At the DFT-PBE level, cubic NiO [Fm-3m, cubic] (remark: not the ground state) shows a density of states within about 0.2 eV of the Fermi energy of 0.561 states/eV per atom, an average Fermi velocity of 2.885 10⁵ m/s, a spin polarization ratio near the Fermi energy of 8.42 % and a maximum local spin moment of 1.451 μB. In the lab, it shows an ordered moment of 1.94 μB (for Ni, at 2 K, by neutron diffraction, on a powder).
At the DFT-PBE level, In2AsSb [Pmn21] shows a ΔE$_f$ of -0.18 eV atom⁻¹.
At the DFT-PBEsol level, trigonal SrZn$_2$As$_2$ [P-3m1, trigonal] shows a volume of 21.9 Å3/atom.
According to PET-MAD-S 1.6 (machine-learned potential), monoclinic ordered Al$_{0.6}$Ga$_{0.4}$P$_{0.8}$Sb$_{0.2}$ [Cm, monoclinic] has a Hill shear modulus of 42.40 GPa, a VRH Young's modulus of 106.2 GPa, a highest Gamma-point phonon wavenumber of the calculated cell of 436.2 cm-1 and a ΔE$_{mix}$ vs. Imm2 Ga$_5$P$_4$Sb and Imm2 Al$_5$P$_4$Sb of 7.753 meV/atom.